r²SCAN run on Mg1 Zn4 (I4/m) finished: average volume per atom = 15 Å³ per atom
PET-OMAD-S (machine-learned potential) run on SrMg2As2 (P-3m1), +1.5% uniaxial strain along [0001] finished: average volume per atom = 25 Å³ per atom
PBEsol run on Ba4SbP (P4/mmm) finished: average volume per atom = 40 Å³ per atom
HSE06 run on Al4 As7 N1 Sb4 (R3m) finished: average volume per atom = 26 Å³ per atom
PET-OMAD-S (machine-learned potential) run on Ge1 Pb1 Pt2 Ti2 (R3m) finished: average volume per atom = 19 Å³ per atom
MACE-MPA-0 (machine-learned potential) run on Hf1 P2 Sc1 (C2/m) finished: average volume per atom = 18 Å³ per atom
vdW-DF3-opt1 run on Ge2 Ti1 (P6222) finished: average volume per atom = 16 Å³ per atom [measured: Ge2 Ti1 (Fddd): volume = 15.97 Å³/atom (diffraction)]
SOGGA run on Hg1 Li2 Pb1 Te4 (I-42m) finished: average volume per atom = 32 Å³ per atom
HSE06 run on Au4 In7 Pd1 (P-43m) finished: average volume per atom = 23 Å³ per atom
PET-OMat-S (machine-learned potential) run on Pb3 S4 Zn1 (P4/mmm) finished: average volume per atom = 25 Å³ per atom
r2SCAN+D3(BJ) run on Cl1 Po1 (C2/m), under biaxial strain of +0.75% in the (001) plane finished: average volume per atom = 31 Å³ per atom
LDA run on H1 Na1 (Fm-3m) finished: average volume per atom = 13 Å³ per atom [measured: volume = 14.53 Å³/atom (diffraction)]
PET-OMAD-S (machine-learned potential) run on Al2 Ga3 N5 (I-4m2) finished: average volume per atom = 11 Å³ per atom
HSE06 run on Ca2Mg2Se3S (Amm2) finished: average volume per atom = 25 Å³ per atom
PBEsol run on Al2 Ga1 In1 N4 (Amm2), under biaxial strain of -0.5% in the (001) plane finished: average volume per atom = 12 Å³ per atom
r2SCAN+rVV10 run on Al2 Cu2 Ga1 Ni1 Ti3 (Amm2) finished: average volume per atom = 14 Å³ per atom